[r²SCAN] Ni4PtCo2Fe in #99, neutral platinum antisite on the nickel site (next to 4 Co, 4 Ni and 4 Pt), relative to the pure elements, supercell of 32 atoms (remark: doubtful: it includes the strain energy of another functional's geometry): defect formation enthalpy ΔHf = 0.42 eV
[rVV10] tritin tetraoxide in #14, tin-site lithium (6-fold site), 1 out of 12: average bond length at the dopant site (6 nearest neighbors) = 2.219 angstrom, relative change in volume per atom = -4.403 %
[r2SCAN+D3(BJ)] TaTiTe in #129: DOS within ~0.4 eV of EF = 0.633 states/eV per atom
[HSE06] GaSiO3 in #162, (10-10) surface, 8.1 Å thick: surface energy γ = 1.26 J/m2
[HSE06] AuLaO in #166, (11-20) surface, 6.1 Å thick: surface energy γ = 0.64 J/m2
[vdW-DF2] SnPb2Mg2S5 in #160, (11-20) surface, 7.9 Å thick (remark: doubtful: it includes the strain energy of another functional's geometry): surface energy γ = 0.20 J/m2
[MACE-MPA-0 (machine-learned potential)] MgY5Sc4 in P4/mmm, (110) surface, 9.7 Å film: surface energy γ = 0.85 J/m2
[r²SCAN] Pd5RuNb2 in #55, neutral vacancy on the ruthenium sublattice, supercell of 32 atoms: average outward displacement of the defect's nearest neighbors = -0.027 angstrom, maximum change in position of a host atom = 0.067 angstrom
[PBEsol+SOC] Zr2Sn2S5Se3 in P3m1, As substituting for S (site 4 of 5), 1 in 20 (remark: doubtful: the moment doesn't fit the electron count, so bands are partly filled on this k-mesh): M_tot per cell = 0.567 μ_B, largest atomic spin magnetic moment = 0.121 μ_B, highest atom-resolved orbital moment mL in absolute value = 0.005 μ_B
[HSE06] CdPbOCl2 in #14: computed Eg = 4.45 eV
[r²SCAN] Cd2Cs2SPo2 in #12, neutral cadmium antisite on the polonium site, relative to the pure elements, supercell of 28 atoms: defect formation enthalpy ΔHf = 2.70 eV
[HISS] BaLa3 in P4/mmm, (110) surface, 7.9 Å film: work function φ = 2.53 eV
[CHGNet 0.3.0 (machine-learned potential)] orthorhombic VSmO3: volume per atom = 12.1 Å³ per atom; vs measured: VSmO3 (Pm-3m): volume = 11.77 Å³/atom (diffraction)
[HISS] ordered Cs0.5Rb0.5ZnP in #164, (11-20) surface, 10.2 Å thick (remark: doubtful: it includes the strain energy of another functional's geometry): surface energy γ = 0.40 J/m2
[sX-LDA] SnCdNa2S4 in #82, (100) surface, 9.7 Å thick: computed minimum direct band gap = 2.587 eV
[MACE-MPA-0 (machine-learned potential)] TlCl in Fm-3m: volume per atom = 35.0 Å³ per atom; vs measured: TlCl (Pm-3m): volume = 29.68 Å³/atom (diffraction)